First-principles data

Nowotny–Juza LiMgAs | r²SCAN | maximum zone-center phonon frequency without the nonanalytic correction: 327 cm-1 | strongest IR peak wavenumber: 250 cm-1 | strength of the most intense infrared absorption line normalised to the summed strength of all lines: 89 % | integrated intensity of the strongest infrared band: 909 km/mol per formula unit | volume-normalised total infrared band strength: 17.37 km/mol per Å³
KAlBr4 (space group I41/a) | r²SCAN | maximum zone-center phonon frequency without the nonanalytic correction: 397 cm-1 | frequency of the most intense Raman mode in the 120–400 cm⁻¹ range: 205 cm-1 | Raman scattering efficiency of the strongest peak in the 120–400 cm⁻¹ range: 111.5 10⁻⁹ per cm and steradian | total Raman scattering efficiency in the 120–400 cm⁻¹ range (excluding LO modes): 128.6 10⁻⁹ per cm and steradian | area of the dominant Raman band in the 120–400 cm⁻¹ window normalised to the whole-spectrum area: 46 %
orthorhombic calcium dichloride (space group Pnnm) | r²SCAN | maximum zone-center phonon frequency without the nonanalytic correction: 250 cm-1 | frequency of the most intense Raman mode in the 120–400 cm⁻¹ range: 207 cm-1 | Raman scattering efficiency of the strongest peak in the 120–400 cm⁻¹ range: 13.4 10⁻⁹ per cm and steradian | total Raman scattering efficiency in the 120–400 cm⁻¹ range (excluding LO modes): 33.4 10⁻⁹ per cm and steradian | area of the dominant Raman band in the 120–400 cm⁻¹ window normalised to the whole-spectrum area: 37 %
antifluorite lithium sulphide | r²SCAN | maximum zone-center phonon frequency without the nonanalytic correction: 383 cm-1 | strongest IR peak wavenumber: 331 cm-1 | strength of the most intense infrared absorption line normalised to the summed strength of all lines: 100 % | integrated intensity of the strongest infrared band: 1086 km/mol per formula unit | volume-normalised total infrared band strength: 23.50 km/mol per Å³ [experimental value: highest zone-centre phonon = 373 cm⁻¹ (powder, Raman spectroscopy)]
BaAuTl$_{3}$ (space group I4mm) | r2SCAN+rVV10 | maximum zone-center phonon frequency without the nonanalytic correction: 121 cm-1 | frequency of the lowest-lying optical mode: 24 cm-1 | frequency of Ba vibrating in phase with its periodic images: 63 cm-1
Li$_{2}$Ca$_{2}$(CO$_{3}$)$_{3}$ (space group R32) | r²SCAN | maximum zone-center phonon frequency without the nonanalytic correction: 1449 cm-1 | strongest IR peak wavenumber: 1425 cm-1 | strength of the most intense infrared absorption line normalised to the summed strength of all lines: 66 % | integrated intensity of the strongest infrared band: 7403 km/mol per formula unit | volume-normalised total infrared band strength: 59.92 km/mol per Å³
ScAlBr$_{6}$ (space group R3) | r2SCAN+rVV10 | maximum zone-center phonon frequency without the nonanalytic correction: 333 cm-1 | frequency of the most intense Raman mode in the 120–400 cm⁻¹ range: 174 cm-1 | Raman scattering efficiency of the strongest peak in the 120–400 cm⁻¹ range: 286.4 10⁻⁹ per cm and steradian | total Raman scattering efficiency in the 120–400 cm⁻¹ range (excluding LO modes): 483.9 10⁻⁹ per cm and steradian | area of the dominant Raman band in the 120–400 cm⁻¹ window normalised to the whole-spectrum area: 45 %
RaPdH3 (space group I4/mmm) | r²SCAN | maximum zone-center phonon frequency without the nonanalytic correction: 1555 cm-1
YTiO$_{3}$F (space group C2/m) | r²SCAN | maximum zone-center phonon frequency without the nonanalytic correction: 777 cm-1 | frequency of the most intense Raman mode in the 120–400 cm⁻¹ range: 201 cm-1 | Raman scattering efficiency of the strongest peak in the 120–400 cm⁻¹ range: 393.8 10⁻⁹ per cm and steradian | total Raman scattering efficiency in the 120–400 cm⁻¹ range (excluding LO modes): 893.7 10⁻⁹ per cm and steradian | area of the dominant Raman band in the 120–400 cm⁻¹ window normalised to the whole-spectrum area: 29 %
SrNb$_{3}$Sn$_{5}$ (space group P6/mmm) | r²SCAN | maximum zone-center phonon frequency without the nonanalytic correction: 236 cm-1 | frequency of the lowest-lying optical mode: 25 cm-1 | frequency of Sr vibrating in phase with its periodic images: 62 cm-1
Sr$_{2}$GaNbO$_{6}$ (space group I4/m) | r²SCAN | maximum zone-center phonon frequency without the nonanalytic correction: 835 cm-1 | strongest IR peak wavenumber: 238 cm-1 | strength of the most intense infrared absorption line normalised to the summed strength of all lines: 29 % | integrated intensity of the strongest infrared band: 3297 km/mol per formula unit | volume-normalised total infrared band strength: 94.03 km/mol per Å³
Cs$_{3}$MgBr$_{5}$ (space group I4/mcm) | r²SCAN | maximum zone-center phonon frequency without the nonanalytic correction: 322 cm-1 | Raman shift of the most intense peak: 165 cm-1 | scattering efficiency S of the strongest band at Raman shifts above 50 cm⁻¹: 36.2 10⁻⁹ per cm and steradian | Raman efficiency summed over all non-longitudinal modes above 50 cm⁻¹: 78.1 10⁻⁹ per cm and steradian | area of the dominant Raman line normalised to that of the whole spectrum: 46 %
mercury(I) molybdate (Hg$_{2}$MoO$_{4}$) (space group C2/c) | r²SCAN | maximum zone-center phonon frequency without the nonanalytic correction: 905 cm-1 | Raman scattering efficiency of the strongest peak in the 120–400 cm⁻¹ range: 292.6 10⁻⁹ per cm and steradian | total Raman scattering efficiency in the 120–400 cm⁻¹ range (excluding LO modes): 1341.8 10⁻⁹ per cm and steradian | area of the dominant Raman band in the 120–400 cm⁻¹ window normalised to the whole-spectrum area: 12 %
TlHg5Cl11 (space group C2/m) | r2SCAN+rVV10 | maximum zone-center phonon frequency without the nonanalytic correction: 354 cm-1 | frequency of the most intense Raman mode in the 120–400 cm⁻¹ range: 288 cm-1 | Raman scattering efficiency of the strongest peak in the 120–400 cm⁻¹ range: 852.6 10⁻⁹ per cm and steradian | total Raman scattering efficiency in the 120–400 cm⁻¹ range (excluding LO modes): 1179.4 10⁻⁹ per cm and steradian | area of the dominant Raman band in the 120–400 cm⁻¹ window normalised to the whole-spectrum area: 44 %
ScHfGaGe$_{3}$ (space group Amm2) | r²SCAN | maximum zone-center phonon frequency without the nonanalytic correction: 285 cm-1 | frequency of the lowest-lying optical mode: 85 cm-1 | frequency of Sc vibrating in phase with its periodic images: 225 cm-1
BaCu2Sb4 (space group I4/mmm) | r²SCAN | maximum zone-center phonon frequency without the nonanalytic correction: 194 cm-1 | frequency of the lowest-lying optical mode: -38 cm-1